First-principles data

Calculations on Mo2Fe in P-3m1 (at 2.5 GPa) with r²SCAN yield a volume of 14.3 Å³ per atom. Calculations on Rb₅TlC₂O₆F₂ in Pm with PBEsol (remark: doubtful) yield an orientationally averaged effective hole mass (harmonic average) of 5.870 mₑ. With r²SCAN, we obtain for KRhSe₂ in P-3m1 (using the KRhS₂ cell parameters) (remark: without LO-TO splitting) a highest Γ-point phonon frequency of 272 cm-1. Calculations on SnGeCO₆ in P312 with r²SCAN yield an orientationally averaged effective hole mass (harmonic average) of 2.466 mₑ. Calculations on delta-WN in P-6m2 with PBEsol yield a θD^el of 513.5 K. Calculations on SnPbCl₄ in P-1 with r²SCAN yield a volume of 30.0 Å³ per atom. Calculations on Cr₂Ta₂C₃ in C2/m with PET-OMat-S (machine-learned potential) yield a volume of 11.0 Å³ per atom. Calculations on Cd3BiClI2 in Pm with r2SCAN+D4+SOC yield a volume of 37.5 Å³ per atom. Calculations on TaMo5 in P4/mmm with EAM (force field) yield a volume of 15.9 Å³ per atom. With PET-OMAD-S (machine-learned potential), we obtain for InAl₂P₂Sb in Imm2 a Hill-averaged shear modulus GH of 29.88 GPa, an E_VRH of 77.68 GPa, a ν (Hill average) of 0.300, an empirically estimated Vickers hardness of 4.511 GPa, a vL (polycrystal) of 5.111 km s⁻¹ and a transverse sound velocity vt of the polycrystalline aggregate of 2.732 km s⁻¹. With r²SCAN, we obtain for Zn₂Al in Cmmm a density of 5.810 g/cm3, a mean nearest-neighbour distance of 2.755 Å, an a-axis lattice constant of 3.920 Å, a b lattice parameter of 11.76 Å, a length of lattice vector c of 3.912 Å and an average nearest-neighbor distance at the 12-coordinate Zn site of 2.768 Å. With r²SCAN, we obtain for Ga₄AlP₅ in Imm2 (using the Ga₄AlAs₅ cell parameters) a mean nearest-neighbour distance of 2.453 Å and an average nearest-neighbor distance at the 4-coordinate P site of 2.455 Å. With HSE06, we obtain for Zn₄CdS₅ in I-4m2 a calculated energy band gap of 2.95 eV. In experiments on Zn4CdS5 (alloy, F-43m), the band gap is 3.25 eV (film, 190 nm, optical absorption). Calculations on HfZr₃C₂N₂ in Pmmm with HSE12 yield a calculated energy band gap of 0.00 eV. With r2SCAN+D3(BJ), we obtain for BeS in P-3m1 (-3% biaxial strain in the (0001) plane) a calculated minimum direct band gap of 5.388 eV. With EAM (force field), we obtain for Ti₂Ag in I4/mmm (uniaxial strain ∥ [001]: -1.5%) a volume of 17.9 Å³ per atom.